First-principles data

Within r2SCAN meta-GGA, a neutral C vacancy (site 4 of 4) in Ti3W3Al2C4 (P3m1) (48-atom cell) is found to have a N(E) within ~0.4 eV of E$_F$ of 0.477 states/eV per atom.
An Al atom occupying a Ge lattice site in Cs$_2$GeP$_2$ (Ibam) (site fraction 1/6) was studied in HSE06 hybrid DFT, where its theoretical widest band gap in the vicinity of the Fermi level equals 1.794 eV and its theoretical HOMO-LUMO energy gap ΔE$_{HL}$ equals 0.000 eV.
The (001) surface of NiCu (C2/m) (3.8 Å film) was studied in DFT-LDA (remark: doubtful: it includes the strain energy of another functional's geometry), where its surface energy σ equals 2.62 J m⁻².
Al$_2$Ga$_3$N$_2$Sb$_3$ (010) (Cm) (3.8 Å slab) was studied in vdW-DF3-opt2, where its EA equals 3.75 eV.
Within optPBE-vdW, an As atom occupying a Cu lattice site (site 2 of 2) in BaCu$_3$O$_4$ (Cmmm) (site fraction 1/12) (remark: doubtful: the moment doesn't fit the electron count, so bands are partly filled on this k-mesh) is found to have a total spin magnetic moment of the cell of 2.304 Bohr magnetons and a maximum local spin moment of 0.423 Bohr magnetons.
Within GGA-PBEsol, As$_3$Cd$_2$Cs$_4$Mg$_2$Sb (Fmm2) (remark: doubtful) is found to have a static k value of 14.9.
Within r2SCAN meta-GGA, HfN$_4$NbZr$_2$ (11$\bar{2}$0) (R3m) (6.4 Å slab) is found to have a N(E) within ~0.2 eV of E$_F$ of 0.486 states/eV per atom.
The (100) surface of HfAu5 (C2/m) (17.6 Å film) was studied in r2SCAN+SOC (remark: doubtful: it includes the strain energy of another functional's geometry), where its surface energy σ equals 1.17 J m⁻².
A Mn atom occupying a W lattice site in h-tungsten trioxide (P6/mmm) (site fraction 1/6) was studied in HSE06 hybrid DFT, where its theoretical widest band gap in the vicinity of the Fermi level equals 0.830 eV, its total spin magnetic moment of the cell equals 1 Bohr magnetons and its maximum local spin moment equals 2.825 Bohr magnetons. As measured, WO3 (hexagonal, P6/mmm) has a band gap of 2.74 eV (nanostructure, UV-vis diffuse reflectance).
A Si atom occupying a B lattice site in a sheet of uranyl metaborate (site fraction 1/6) was studied in GGA-PBEsol, where its lattice parameter along the a axis equals 4.292 Å, its b equals 13.04 Å, its thickness d from the bottommost to the topmost atom equals 3.549 Å, its mean dopant-site bond length (CN = 3) equals 1.563 Å and its relative variation of the area per atom equals 5.714 %.
Within GGA-PBEsol, a Ru atom occupying a Ti lattice site in ilmenite-type magnesium titanate (site fraction 1/14) is found to have a substitutional energy of 7.43 eV.
Within GGA-PBEsol, ordered PbSe$_{0.25}$S$_{0.75}$ (Cmmm) is found to have a G$_{VRH}$ of 32.38 GPa, a modulus of elasticity (Hill average) of 82.03 GPa, an isotropic Poisson ratio (VRH) of 0.266, a v$_L$ (polycrystal) of 3.584 km s⁻¹, a shear sound speed (polycrystalline) of 2.022 km s⁻¹ and a Debye temperature (elastic) of 225.2 K.
Within GGA-PBEsol, an As atom occupying a Ga lattice site in MAX-phase CGaTa$_2$ (site fraction 1/8) is found to have a N(E) within ~0.4 eV of E$_F$ of 0.382 states/eV per atom.
Within HSE06 hybrid DFT, Ba$_2$HPPd (010) (P2$_1$/m) (4.4 Å slab) is found to have an EA of 1.07 eV.
Within r2SCAN meta-GGA, K$_4$Sb$_2$Zn (11$\bar{2}$0) (R$\bar{3}$m) (11.9 Å slab) is found to have an IP of 3.05 eV.
The (001) surface of MnPt6Ni5 (P2/m) (12.9 Å film) was studied in HISS (remark: doubtful: the cells may be in different spin or electronic states, so their differences needn't come from the stated change), where its E$_{vac}$ − E$_F$ equals 4.82 eV.
Within HISS, a sheet of MgSnAt4 is found to have a theoretical widest band gap in the vicinity of the Fermi level of 2.532 eV and a theoretical HOMO-LUMO energy gap ΔE$_{HL}$ of 2.532 eV.
Within HSE06 hybrid DFT, the (11-20) surface of MgBeZnTe3 (P3m1) (6.4 Å film) is found to have an EA of 3.48 eV.
Cl$_{10}$Cs$_3$RbTl$_2$ (Pmm2) was studied in HSE06 hybrid DFT, where its mass density equals 3.414 g/cm^3, its mean NN distance equals 2.790 Å, its lattice parameter along the a axis equals 7.888 Å, its b equals 7.875 Å, its lattice constant c equals 9.766 Å and its average distance from Cs to its 10 nearest neighbors equals 3.777 Å.
Within HSE06 hybrid DFT, a Ga atom occupying a Cd lattice site in CdCs$_2$S$_2$ (Ibam) (site fraction 1/6) is found to have a substitutional energy of 1.14 eV.
The (100) surface of Eu2CN2Cl2 (C2/m) (4.7 Å film) was studied in GGA-PBEsol, where its surface energy σ equals 0.64 J m⁻².
Within HSE06 hybrid DFT, Ga$_2$VZn (100) (I$\bar{4}$m2) (7.3 Å slab) (remark: doubtful: it includes the strain energy of another functional's geometry) is found to have a surface energy σ of 1.86 J m⁻².
Within GGA-PBEsol, AgRh3Ni4Pt (Cm) is found to have a net magnetic moment μ of 0.49 μ_B/atom.
An Ag atom occupying a Mg lattice site (11-fold site) in Mg$_3$Pt$_2$Sn$_2$ (P6$_3$/mmc) (site fraction 1/18) was studied in HSE06 hybrid DFT (remark: doubtful: it includes the strain energy of another functional's geometry), where its substitutional energy equals 0.41 eV.
Ba$_4$Ca$_3$Sr$_2$ (C2/m) was studied in HSE06 hybrid DFT, where its N(E) within ~0.2 eV of E$_F$ equals 1.316 states/eV per atom.
Gd2S3-type Sc2O3 (Pnma) was studied in r2SCAN+rVV10, where its formation energy from the elements equals -3.80 eV per atom. In experiments on Sc2O3 (C-type (bcc), Ia-3), the formation enthalpy is -1909 kJ/mol (298.15 K).
Within r2SCAN+SOC, Co$_4$Mn (I4/m) is found to have a theoretical band gap E$_g$ of 0.00 eV.
Ta3V3FeIr (R3) was studied in PET-OMat-S (machine-learned potential), where its shear sound speed (polycrystalline) equals 2.664 km s⁻¹ and its Debye temperature (elastic) equals 359.5 K.
MgRhSi$_2$ (010) (Cmcm) (17.9 Å slab) was studied in HSE06 hybrid DFT, where its theoretical band gap E$_g$ equals 0.00 eV.
LaRhAsF (P4/nmm) was studied in GGA-PBEsol, where its bulk modulus B equals 123 GPa.
A Br atom occupying an I lattice site (site 2 of 2) in a sheet of Bi$_2$I$_2$STe (site fraction 1/12) was studied in r2SCAN meta-GGA (remark: doubtful), where its IP equals 6.39 eV.
A Ni atom occupying an Ir lattice site (next to 6 Ir, 4 Mg and 4 Zr) in Ir$_3$MgZr$_2$ (P4/mmm) (site fraction 1/12) was studied in r2SCAN meta-GGA, where its lattice parameter along the a axis equals 3.315 Å, its lattice constant c equals 9.252 Å, its mean dopant-site bond length (CN = 14) equals 2.962 Å and its relative variation of the volume per atom equals -0.437 %.